Calculated properties

We ran GFN1-xTB (tight binding) on C-site P (PC) (site 2 of 2) in 4H-silicon carbide [P63mc] (1 out of 16) and found that its computed width of the largest electronic gap close to E_F is 1.098 eV and its computed gap between the highest occupied and lowest unoccupied levels is 0.000 eV. When undoped SiC (4H, P63mc) is measured, the band gap is 3.2 eV (scanning tunnelling spectroscopy). When the (0001) surface plane of hexagonal MnNi3 [P63/mmc] (4.0 Å thick film) is calculated with HSE06, the computed VBM–CBM gap is 0.00 eV. Measurements on bulk MnNi3 (ordered fcc, Pm-3m) find a band gap of 0 eV (metallic, no gap). We ran optB88-vdW on a neutral Ti-site vacancy (VTi) in orthorhombic TiBr2I [Ama2] (32-atom supercell) and found that its density of electronic states g(E) within roughly 0.4 eV on either side of the Fermi level is 0.717 states/eV per atom, its spin polarization near the Fermi level is 8.61 % and its largest local magnetic moment (spin contribution) is 0.351 μ_B. We ran LDA on a neutral Zr-site vacancy (VZr) in cubic ZrNbW4 [F-43m] (vs. pure elements, 24 atoms/cell) (remark: doubtful: it includes the strain energy of another functional's geometry) and found that its energy of formation is 6.06 eV. When a neutral Cd-site vacancy (VCd) in orthorhombic Cd2HgZnTe4 [Pmm2] (vs. pure elements, 32 atoms/cell) is calculated with MS1 (remark: doubtful: it includes the strain energy of another functional's geometry), the energy of formation is 2.24 eV. We ran AM05 on the (11-20) surface plane of trigonal TaTi2SiC4 [P3m1] (6.5 Å thick film) (remark: doubtful: it includes the strain energy of another functional's geometry) and found that its specific surface energy is 2.06 J/m2. We ran PET-OMat-S (machine-learned potential) on PdNi2InSb [P3m1] and found that its minimum optical phonon frequency ω_min at the Γ point (imaginary modes negative) is 87.23 cm⁻¹. When the (001) surface plane of monoclinic Mg2YGa4 [C2/c] (11.5 Å thick film) is calculated with HSE06, the computed VBM–CBM gap is 0.00 eV. We ran r²SCAN on the (010) surface plane of monoclinic La3Pt2Ge4 [C2/m] (6.5 Å thick film) and found that its specific surface energy is 1.20 J/m2. We ran HSE06 on a neutral Mo-site vacancy (VMo) in tetragonal MoPtNi2 [I4/mmm] (vs. pure elements, 32 atoms/cell) (remark: doubtful: it includes the strain energy of another functional's geometry) and found that its energy of formation is 1.16 eV. When orthorhombic Mn5FeGeGa [Amm2] is calculated with HSE06 (remark: doubtful), the average volume per atom is 15.8 Å³ per atom. We ran r2SCAN+D3(BJ)-ATM on Sn substituting for As (site 2 of 5) in In4Al3P2As5 [P1] (1 in 10) (remark: doubtful) and found that its ΔE_sub is 1.91 eV.